chalcopyrite CuFeS2 | vdW-DF-cx | spin magnetic moment μ_S on the iron atom 2.81 μB [expt.: ordered moment = 3.85 μB (chalcopyrite, tetragonal, for Fe, powder neutron diffraction)]
yttrium iron garnet (Y3Fe5O12) | rVV10 | spin magnetic moment μ_S on the iron atom 3.49 μB [expt.: ordered moment = 3.75 μB (garnet, for Fe, octahedral (a) site, polarized neutron diffraction)]
FeI2 (space group No. 164) | revTPSS | spin magnetic moment μ_S on the iron atom 3.42 μB [expt.: ordered moment = 3.7 μB (for Fe)]
CsCl-type FeAl | r2SCAN+D4 | spin magnetic moment μ_S on the iron atom 2.21 μB [expt.: ordered moment = 0 μB (for Fe)]
spinel Fe2GeO4, based on the r²SCAN + U crystal structure | PBEsol with its own U and V | spin magnetic moment μ_S on the iron atom 3.46 μB [expt.: ordered moment = 4.05 μB (for Fe, the largest amplitude of a modulated moment, at 1.8 K, by neutron diffraction, on a powder)]
KFeO2 (space group No. 61) | PBEsol | spin magnetic moment μ_S on the iron atom 3.09 μB [expt.: ordered moment = 3.91 μB (for Fe)]
kagome Fe3Sn2 | r2SCAN | spin magnetic moment μ_S on the iron atom 2.67 μB [expt.: ordered moment = 2.1 μB (single crystal, for Fe, 5 K, saturation magnetization per Fe)]
almandine (Fe3Al2Si3O12) | r2SCAN+D3 (remark: D3 may have made this false) | spin magnetic moment μ_S on the iron atom 3.53 μB